Computed values

Cr2 Fe1 Ga1 in F-43m was studied in PET-OMat-S (machine-learned potential), where its G_H equals 68.69 GPa, its E_VRH equals 176.8 GPa, its elastic modulus C11 equals 188.6 GPa, its elastic modulus C12 equals 113.3 GPa, its elastic modulus C44 equals 102.7 GPa and its Hill-averaged Poisson ratio equals 0.287.
Within EAM (force field), FeCoNi in Pnma is found to have a G_H of 53.58 GPa, an E_VRH of 143.9 GPa, a Hill-averaged Poisson ratio of 0.343, a polycrystalline longitudinal elastic wave velocity v_l of 5.115 km s⁻¹, a speed of sound (shear waves, polycrystal) of 2.502 km s⁻¹ and a Debye characteristic temperature from elastic data of 373.7 K. Experimentally, FeCoNi (alloy, Fm-3m) has a Poisson's ratio of 0.34 (isotropic average from single-crystal sound velocities). Experimentally, FeCoNi (Fm-3m) has a shear modulus of 60 GPa (polycrystal) and a Young's modulus of 162 GPa (polycrystal).
BaMgAg2Al in F222 (F222 order) was studied in PET-OMAD-S (machine-learned potential), where its G_H equals 12.54 GPa, its E_VRH equals 34.40 GPa, its highest Gamma-point phonon wavenumber of the calculated cell equals 227.1 cm^-1, its relative energy E_rel (reference: I-4m2 ordering) equals -0.088 meV per atom, its Hill-averaged Poisson ratio equals 0.372 and its polycrystalline longitudinal elastic wave velocity v_l equals 3.330 km s⁻¹.
Within PET-OMat-S (machine-learned potential), Fe3Mo in Pm-3n is found to have a G_H of 87.32 GPa, an E_VRH of 228.3 GPa, an elastic modulus C11 of 414.4 GPa, an elastic modulus C12 of 89.13 GPa, an elastic modulus C44 of 56.05 GPa and a Hill-averaged Poisson ratio of 0.307.
Al2 O6 Sc1 Y1 in P-3m1 was studied in SevenNet-l3i5+D3(BJ) (machine-learned potential), where its G_H equals 86.29 GPa, its E_VRH equals 224.1 GPa, its elastic modulus C11 equals 268.1 GPa, its elastic modulus C12 equals 133.4 GPa, its elastic modulus C13 equals 146.9 GPa and its elastic modulus C33 equals 281.8 GPa.
Co2 Ni7 Pt2 in C2/m was studied in EAM (force field), where its G_H equals 67.23 GPa, its E_VRH equals 180.6 GPa, its Hill-averaged Poisson ratio equals 0.343, its polycrystalline longitudinal elastic wave velocity v_l equals 4.812 km s⁻¹, its speed of sound (shear waves, polycrystal) equals 2.352 km s⁻¹ and its Debye characteristic temperature from elastic data equals 349.3 K.
Within SevenNet-l3i5 (machine-learned potential), Cu7 Ir3 in Cm is found to have a G_H of 52.10 GPa, an E_VRH of 141.2 GPa, a Hill-averaged Poisson ratio of 0.355, a polycrystalline longitudinal elastic wave velocity v_l of 4.219 km s⁻¹, a speed of sound (shear waves, polycrystal) of 1.999 km s⁻¹ and a Debye characteristic temperature from elastic data of 284.7 K.
Within DFT-PBEsol, ordered Cd₀.₂Hg₀.₈S in I-4 is found to have a G_H of 16.05 GPa, an E_VRH of 44.24 GPa, an elastic modulus C11 of 77.54 GPa, an elastic modulus C12 of 48.97 GPa, an elastic modulus C13 of 54.80 GPa and an elastic modulus C33 of 71.77 GPa.
ordered LiCdP₀.₅Sb₀.₅ in R3m was studied in PET-OMat-S (machine-learned potential), where its G_H equals 24.74 GPa, its E_VRH equals 61.81 GPa, its elastic modulus C11 equals 72.77 GPa, its elastic modulus C12 equals 26.27 GPa, its elastic modulus C13 equals 21.56 GPa and its elastic modulus C33 equals 85.48 GPa.
Al4 Ru5 Ti1 in P4/mmm was studied in PET-OMat-S (machine-learned potential), where its G_H equals 97.18 GPa, its E_VRH equals 250.2 GPa, its elastic modulus C11 equals 309.1 GPa, its elastic modulus C12 equals 139.9 GPa, its elastic modulus C13 equals 139.3 GPa and its elastic modulus C33 equals 309.3 GPa.
PtAuS2 in P2/m was studied in MACE-MPA-0 (machine-learned potential), where its G_H equals 18.22 GPa, its E_VRH equals 50.67 GPa, its Hill-averaged Poisson ratio equals 0.391, its polycrystalline longitudinal elastic wave velocity v_l equals 3.282 km s⁻¹, its speed of sound (shear waves, polycrystal) equals 1.390 km s⁻¹ and its Debye characteristic temperature from elastic data equals 172.1 K.
Au3 Cr1 Ni4 in I4/mmm was studied in PET-OMat-S (machine-learned potential), where its G_H equals 57.36 GPa, its E_VRH equals 149.0 GPa, its elastic modulus C11 equals 187.8 GPa, its elastic modulus C12 equals 95.93 GPa, its elastic modulus C13 equals 101.0 GPa and its elastic modulus C33 equals 147.2 GPa.
CdGaPSe in R3m was studied in DFT-PBEsol, where its G_H equals 29.77 GPa, its E_VRH equals 77.48 GPa, its elastic modulus C11 equals 104.9 GPa, its elastic modulus C12 equals 39.59 GPa and its elastic modulus C13 equals 40.79 GPa.
Al5 Co2 Ir1 Ni2 in P2/m was studied in SevenNet-l3i5 (machine-learned potential), where its G_H equals 61.88 GPa, its E_VRH equals 166.9 GPa, its Hill-averaged Poisson ratio equals 0.349, its polycrystalline longitudinal elastic wave velocity v_l equals 5.922 km s⁻¹, its speed of sound (shear waves, polycrystal) equals 2.852 km s⁻¹ and its Debye characteristic temperature from elastic data equals 413.8 K.
Ag2 Hf1 Rb2 Te4 in C2/m was studied in PET-OMat-S (machine-learned potential), where its G_H equals 13.13 GPa, its E_VRH equals 33.63 GPa, its Hill-averaged Poisson ratio equals 0.280, its polycrystalline longitudinal elastic wave velocity v_l equals 2.661 km s⁻¹, its speed of sound (shear waves, polycrystal) equals 1.470 km s⁻¹ and its Debye characteristic temperature from elastic data equals 152.6 K.
Within DFT (LDA), inverse perovskite Sr₃SnO is found to have a G_H of 43.52 GPa, an E_VRH of 103.6 GPa, an elastic modulus C11 of 111.7 GPa, an elastic modulus C12 of 27.78 GPa, an elastic modulus C44 of 44.58 GPa and a Hill-averaged Poisson ratio of 0.190.
As2 Sn1 Sr2 in Immm was studied in PET-OMAD-S (machine-learned potential), where its G_H equals 25.97 GPa, its E_VRH equals 66.05 GPa, its Hill-averaged Poisson ratio equals 0.272, its polycrystalline longitudinal elastic wave velocity v_l equals 3.878 km s⁻¹, its speed of sound (shear waves, polycrystal) equals 2.172 km s⁻¹ and its Debye characteristic temperature from elastic data equals 240.6 K.
Within SevenNet-l3i5 (machine-learned potential), Ni1 Pd1 V6 in Pm-3 is found to have a G_H of 47.97 GPa, an E_VRH of 132.9 GPa, an elastic modulus C11 of 256.0 GPa, an elastic modulus C12 of 162.5 GPa, an elastic modulus C44 of 48.80 GPa and a Hill-averaged Poisson ratio of 0.386.
Fe1 H1 Sn1 in Pmma was studied in DFT-PBEsol, where its G_H equals 53.42 GPa, its E_VRH equals 139.6 GPa, its Hill-averaged Poisson ratio equals 0.307, its polycrystalline longitudinal elastic wave velocity v_l equals 4.761 km s⁻¹, its speed of sound (shear waves, polycrystal) equals 2.514 km s⁻¹ and its Debye characteristic temperature from elastic data equals 370.7 K.
Ba1 Br1 H1 O1 in P6₃mc was studied in optB88-vdW, where its G_H equals 8.41 GPa, its E_VRH equals 23.24 GPa, its elastic modulus C11 equals 50.76 GPa, its elastic modulus C12 equals 30.26 GPa and its elastic modulus C13 equals 17.79 GPa.
Ga1 H6 Ti1 in R-3m was studied in DFT-HSE06, where its G_H equals 69.83 GPa, its E_VRH equals 173.6 GPa, its Hill-averaged Poisson ratio equals 0.243, its polycrystalline longitudinal elastic wave velocity v_l equals 7.154 km s⁻¹, its speed of sound (shear waves, polycrystal) equals 4.168 km s⁻¹ and its Debye characteristic temperature from elastic data equals 742.0 K.
Ga2 N1 P1 in Pmc2₁ was studied in DFT-r2SCAN, where its G_H equals 74.80 GPa, its E_VRH equals 187.2 GPa, its Hill-averaged Poisson ratio equals 0.251, its empirically estimated Vickers hardness equals 11.29 GPa and its polycrystalline longitudinal elastic wave velocity v_l equals 6.727 km s⁻¹.
Within SevenNet-l3i5 (machine-learned potential), Co1 Cu7 in P-6m2 is found to have a G_H of 51.99 GPa, an E_VRH of 142.6 GPa, an elastic modulus C11 of 257.5 GPa, an elastic modulus C12 of 169.6 GPa, an elastic modulus C13 of 128.7 GPa and an elastic modulus C33 of 296.2 GPa.
Within SevenNet-l3i5+D3(BJ) (machine-learned potential), Ga1 In4 N6 Y1 in P3 is found to have a G_H of 47.32 GPa, an E_VRH of 127.0 GPa, an elastic modulus C11 of 202.7 GPa, an elastic modulus C12 of 114.6 GPa, an elastic modulus C13 of 93.67 GPa and an elastic modulus C33 of 198.2 GPa.